KCuF5 (#74) | r2SCAN | formation energy from the elements: -1.88 eV/atom
C9H10ClNO2 (#2) | r²SCAN+rVV10 | V/N: 9.5 A^3/atom; vs lab value: volume 9.97 Å³/atom (120 K, diffraction)
CaHfIr (#129) | r2SCAN (remark: metallic, and in good metals electrons carry most of the heat) | bulk modulus divided by modulus of rigidity: 4.16 | longitudinal sound velocity: 3.23 km s⁻¹ | transverse elastic wave velocity vt: 1.38 km s⁻¹ | average acoustic velocity: 1.56 km s⁻¹ | Debye temperature θD: 160 K | theoretical minimum κL: 0.40 W/mK
CsSi3O6(OH) (#19) | r2SCAN | formation energy from the elements: -2.69 eV/atom
RbK5Br6 (#12) | r²SCAN+rVV10 | compression modulus: 17 GPa
C12H8O2S (#4) | r²SCAN+rVV10 | electron mass in a direction 3° away from the perpendicular to the b–c plane: 7.4 m0 | me*[010]: 14 m0 | me* (3° from [001]): 36 m0
ordered In2Se0.5S2.5 (#59) | r²SCAN+rVV10 | density: 4.77 g/cm^3
Sn2MoF8 (#2) | r²SCAN+U+rVV10 | in-plane hole mass: 4.5 m0 | DOS effective mass m*_DOS (holes): 4.4 m0 | Nv at 300 K: 2.3e+20 per cm³ | VB1–VB2 splitting in the spin channel of the VBM: 0.09 eV | ΔE to VB top of opposite spin: 0.26 eV
La5Al (#12) | r2SCAN | minimum lanthanum–aluminum bond distance d_min: 3.24 angstrom | shortest La–La bond length: 3.50 angstrom
HfAgZn (#187) | r2SCAN | R at λ = 450 nm: 55 % | R at λ = 550 nm: 62 % | R at λ = 633 nm: 66 % | R at λ = 650 nm: 66 %
Re3HS4 (#12) | r2SCAN | energy separation between the two highest valence bands: 0.04 eV
Sr3V5O12 (#142) | r²SCAN+U | magnetic moment per atom: 0.35 μB/atom
Ba2Ir3SbO12 (#5) | r2SCAN | me* (5° from [100]): 1.0 m0 | me*[010]: 1.6 m0 | me* at 5° from the ab-plane normal: 2.3 m0
K2CuPdF6 (I4/mmm) | r2SCAN | hole eff. mass (ab plane): 3.2 m0 | effective hole mass along the crystallographic c axis: 0.56 m0
V3OF5 (#12) | r²SCAN+U | compression modulus: 127 GPa
Mn6O5F7 (C2) | HSE06 | theoretical energy gap: 0.00 eV
CdSb6S8I4 (P-1) | r²SCAN+rVV10 | occupied S 3p band center relative to the valence band maximum: -2.61 eV | electron occupation of the 5p subshell per iodine atom: 5.3 | occupied I 5p band center relative to the valence band maximum: -1.48 eV
Ba4ZnPu3O12 (#2) | r2SCAN | ΔE_hull: 19 meV atom⁻¹ | cohesive energy per atom: 5.70 eV/atom | density: 8.03 g/cm^3 | formation enthalpy with spin-orbit coupling: -3.075 eV/atom
Sr3AcFe2O8 (#38) | r²SCAN+U | ΔE_hull: 4 meV atom⁻¹ | density: 6.33 g/cm^3 | formation enthalpy with spin-orbit coupling: -2.708 eV/atom
Ba3Ga2As4 (#12) | r²SCAN+rVV10 | R at λ = 450 nm: 40 % | R at λ = 550 nm: 38 % | R at λ = 633 nm: 37 % | R at λ = 650 nm: 37 %
Pd4Zn3Al2 (#12) | r2SCAN | electron occupation of the 4d subshell per palladium atom: 9.4 | occupied Pd 4d band center relative to the Fermi level: -3.82 eV | electron occupation of the 3d subshell per zinc atom: 10 | occupied Zn 3d band center relative to the Fermi level: -7.81 eV | electron occupation of the 3p subshell per aluminum atom: 2.6 | occupied Al 3p band center relative to the Fermi level: -4.15 eV
SiO2 (Pnnm) | r2SCAN | formation energy from the elements: -3.01 eV/atom; vs lab value: SiO2 (phase not stated): formation enthalpy -910.9 kJ/mol (298.15 K, solid)
Sr2NiGa7 (#115) | r2SCAN | Fermi-level DOS projected onto Sr 4d orbitals (per eV per Sr atom): 0.31 | Fermi-level DOS projected onto Ni 3d orbitals (per eV per Ni atom): 0.67 | Fermi-level DOS projected onto Ga 4s orbitals (per eV per Ga atom): 0.051 | Fermi-level DOS projected onto Ga 4p orbitals (per eV per Ga atom): 0.25
Fr2NaAlSb2 (#72) | r²SCAN+rVV10 | ΔE_hull: 0.0 meV atom⁻¹ | density: 5.46 g/cm^3 | formation enthalpy with spin-orbit coupling: -0.609 eV/atom